Computed values

W<sub>2</sub>Ta<sub>2</sub>Sc<sub>3</sub>CsO<sub>16</sub> in P2/c | HSE06 | calculated minimum direct band gap 4.97 eV | calculated energy gap including spin-orbit interaction 4.93 eV | ρ 6.71 g/cc | E<sub>hull</sub> (compound itself excluded from the hull) 41 meV/atom
MgCa<sub>4</sub>Te<sub>5</sub> in R-3m | r2SCAN+rVV10 | hydrogenic donor binding energy 61.0 meV | effective Bohr radius of a hydrogenic donor 9.2 Å | total (electronic + ionic) dielectric constant ε<sub>0</sub> for screening of a point charge 12.8
IrOs<sub>2</sub>FeMn<sub>2</sub>(100) surface in Pmma | RPBE (remark: on (100), next to Ir, Mn and Os, at a higher saddle than the lowest, with the bond at 1.74 Å) | RPBE energy of the N<sub>2</sub> dissociation transition state relative to the gas-phase molecule and clean surface 1.41 eV
K4Ga2O3(O2)2 in C2 | derived from HSE06, and from the study of self-trapping (r2SCAN, with the carrier's self-interaction removed), with any spin-orbit correction | calculated band gap (including any spin-orbit correction) minus the self-trapped hole level depth 1.17 eV
Cu2PdPt2O5 in Cccm | r2SCAN | formation energy -0.64 eV/atom
Ag<sub>3</sub>NaGe<sub>2</sub>O<sub>6</sub> in P1 | HSE06 | calculated minimum direct band gap 2.16 eV | calculated energy gap including spin-orbit interaction 1.76 eV
InSb2Se3S3 in Cm, (10-1) surface | r2SCAN+rVV10 | surface energy σ 0.25 J/m2
TaGeSi in P6<sub>1</sub>22 | r2SCAN | mean atomic volume 15.2 Å3/atom
Ti<sub>4</sub>CaO<sub>8</sub> in P-1 | r2SCAN+U+rVV10 | ρ 3.50 g/cc | E<sub>hull</sub> (compound itself excluded from the hull) 91 meV/atom
WZr<sub>3</sub>Sc<sub>2</sub>N<sub>6</sub> in C2/m | r2SCAN | bulk elastic modulus 257 GPa
PtCaSiO<sub>5</sub> in P-1 | r2SCAN | shear modulus G 56 GPa | tensile modulus 144 GPa
Ag<sub>2</sub>Sr<sub>2</sub>SeSF<sub>2</sub> in P4mm | HSE06 | calculated minimum direct band gap 2.12 eV | calculated energy gap including spin-orbit interaction 2.05 eV | ρ 5.70 g/cc | E<sub>hull</sub> (compound itself excluded from the hull) 5 meV/atom
LuNb3O6 in R-3 | r2SCAN | magnetization M 0.00 μB/atom
Sc2Zr2GeS8 in C2/m | r2SCAN | bulk elastic modulus 43 GPa
K24Mg3AlI32 in R3m | HSE06 | calculated energy gap including spin-orbit interaction 1.52 eV
Ag2SnTe2S in Cmc21 | G0W0 with spin-orbit coupling | calculated band gap 0.44 eV
Li2CaMg2HfN4 in P-3m1, (01-14) surface | r2SCAN+rVV10 | surface energy σ 1.36 J/m2
ordered Mg<sub>2.5</sub>Hg<sub>0.5</sub>PdPt<sub>2</sub> in P4/mmm | r2SCAN | magnetization M 0.00 μB/atom
CaIrO<sub>3</sub> (calcium iridate) in P2<sub>1</sub>/m | r2SCAN | ρ 8.20 g/cc | E<sub>hull</sub> (compound itself excluded from the hull) 46 meV/atom | cohesive energy E<sub>c</sub> 5.40 eV/atom | D(E<sub>F</sub>) 0.24 per eV per atom
KSb<sub>5</sub>S<sub>8</sub> in Pc | r2SCAN+rVV10 | magnetization M 0.00 μB/atom
K3ZnH5 in I4/mcm | an optimally tuned hybrid (PBE-based) | tuned fraction of short-range exact exchange 47.9 % | WF spread Ω for the orbital used to tune the hybrid 1.72 Å²
HfScBaAsSe<sub>3</sub> in Pnma | HSE06 | calculated minimum direct band gap 0.83 eV
ScNaSe<sub>2</sub> in R-3m | r2SCAN | calculated minimum direct band gap 2.30 eV
SrCsSb in P4/nmm | HSE06+D3 | calculated minimum direct band gap 2.21 eV | calculated energy gap including spin-orbit interaction 2.05 eV | ρ 4.23 g/cc | E<sub>hull</sub> (compound itself excluded from the hull) -22 meV/atom
Sc<sub>7</sub>YO<sub>12</sub>(111) surface in C2/c | r2SCAN | ionization energy 6.24 eV
AlCdSbTe(11-20) surface in R3m | r2SCAN+rVV10 | surface energy σ 0.53 J/m2
Cu<sub>2</sub>Hf(103) surface in I4/mmm | r2SCAN | surface energy σ 2.04 J/m2
Ti5Si3C in P63/mcm, (11-21) surface | r2SCAN | surface energy σ 2.41 J/m2
NbCu<sub>2</sub>CsSe<sub>2</sub>S<sub>2</sub> in Cc | HSE06 | calculated band gap 2.51 eV
ThNi in Cmcm, (101) surface | r2SCAN | work function 3.00 eV
face-centered cubic metallic silver | r2SCAN | mean atomic volume 17.3 Å3/atom [measured: volume 17.06 Å³/atom (diffraction)]
InLaSb in P4/nmm | r2SCAN+rVV10 | magnetization M 0.00 μB/atom